Calculated properties

| Crystal | Symmetry | Case | Method | Remark | Result | experimental value |
|---|---|---|---|---|---|---|
| rubidium indium iodide (RbIn3I4) | Cmmm, orthorhombic | - | GW (G0W0@HSE06) | - | theoretical energy band gap 2.97 eV | - |
| A15 PdV3 | Pm-3n, cubic | +1.5% uniaxial strain along [111], other dimensions held | HSE | - | N(E) within ~0.2 eV of EF 1.156 states/eV per atom; strain-induced change in total energy 3.174 meV atom⁻¹; stress along the uniaxial loading direction (positive for tension) 4.694 GPa | - |
| palladium selenide (Pd3Se4) | C2/m, monoclinic | - | HSE12s | - | V/N 19.4 A^3/atom | - |
| Cl3H4NSn | R3, rhombohedral | on the lattice of H4SnNBr3 | r²SCAN | - | conduction-band effective mass 1.16 mₑ | - |
| BrCa4HN2 | R-3m, rhombohedral | - | SevenNet-l3i5 (machine-learned potential) | - | min. optical phonon freq. at Γ (imag. as negative) 64.99 cm^-1 | - |
| lithium barium bismuth antimonide (Li2Ba2BiSb) | Imma, orthorhombic | +2% biaxial strain in the (001) plane | MACE-MPA-0 (machine-learned potential) | - | strain-induced change in total energy 4.685 meV atom⁻¹; average in-plane normal stress (+ tensile, − compressive) 1.133 GPa | - |
| niobium silicide (NbSi) | Cmmm, orthorhombic | - | r²SCAN | - | transverse sound velocity vt of the polycrystalline aggregate 3.641 km s⁻¹; Debye temperature ΘD from the average sound velocity 483.1 K | - |
| Cu2GeSe3 | Cc, monoclinic | - | HSE | doubtful: it includes the strain energy of another functional's geometry | formation energy from the elements -0.35 eV atom⁻¹ | formation enthalpy -173.9 kJ/mol (powder, 298 K, EMF with a solid Cu+ electrolyte) |